First-principles data

crystal, space group, system, theory, remark, calculated energy gap [eV], measured
AgMo7, P4/mmm, -, HISS, -, 0.0, -
chalcopyrite MgSiAs2, I-42d, -, evGW0@r²SCAN, -, 1.9, band gap 1.83 eV
CdSr2H6, Fm-3m, with the lattice vectors of Ba2CdH6, GW (G0W0@r²SCAN), -, 2.8, -
CuIn2Pd5, I4/mmm, -, PBEsol, -, 0.0, -
InKC2O6, R-3, "(0001) plane strained biaxially by +1.6%, remaining dimensions unchanged", evGW0@r²SCAN, -, 6.7, -
TiO2, Pna21, uniaxial strain ∥ [010]: -2%, HISS, -, 5.7, TiO2 (TiO2(B)): band gap 3.0 eV (n-type)
Pb4MgSe5, R3m, -, B3LYP+SOC, -, 1.4, -
Hg3LiPd2Y6, I4mm, -, HISS, -, 0.0, -
AuCaAs, Cmc21, -, LDA, -, 0.0, -
TiCuCoAl, F-43m, -, r²SCAN, -, 0.0, -
Mg2OS, Pmmn, -, HSE06, -, 4.4, -
Pt3Ir6Zr2Hf, C2/m, -, r²SCAN, -, 0.0, -
GaCsS2, C2, with the lattice vectors of CsGaSe2, PBEsol, -, 2.8, -
HfSn2SiO6, R3, "biaxial ε∥ = -3%, (0001) plane", evGW0@r²SCAN, -, 3.1, -
1T-SnSe2, P-3m1, -, LDA, -, 0.5, band gap 1.0 eV
Sb2S3, P21/m, with the lattice vectors of Sb2Se3, HISS, -, 1.5, "unstrained Sb2S3 (stibnite, Pnma): band gap 1.72 eV"
AlGaIn2As4, Pmm2, -, evGW0@r²SCAN, -, 1.1, -
BeCaBaSb2, Cmc21, "biaxial ε∥ = +0.8%, (100) plane", HSE06, -, 0.7, -
Fe2LiSi, Fm-3m, -, HISS, -, 0.0, -
AgZn3Ca6Ba2, I4mm, -, MS-B86bl, -, 0.0, -
PbVMg, P4/nmm, 4 GPa, HSE12s+SOC, -, 0.0, -
Al5ScN6, P31m, -, LDA, -, 3.7, -
h-BN, P63/mmc, +3.6% shear strain between [11-20] and [0001], QSGW, "doubtful: the step to a band edge, which was taken from another method's bands, may not hold here", 6.8, "unstrained BN (hexagonal, P63/mmc): band gap 5.9 eV"
Ca2HgCuP2, P-6m2, -, PBEsol+D3, -, 0.0, -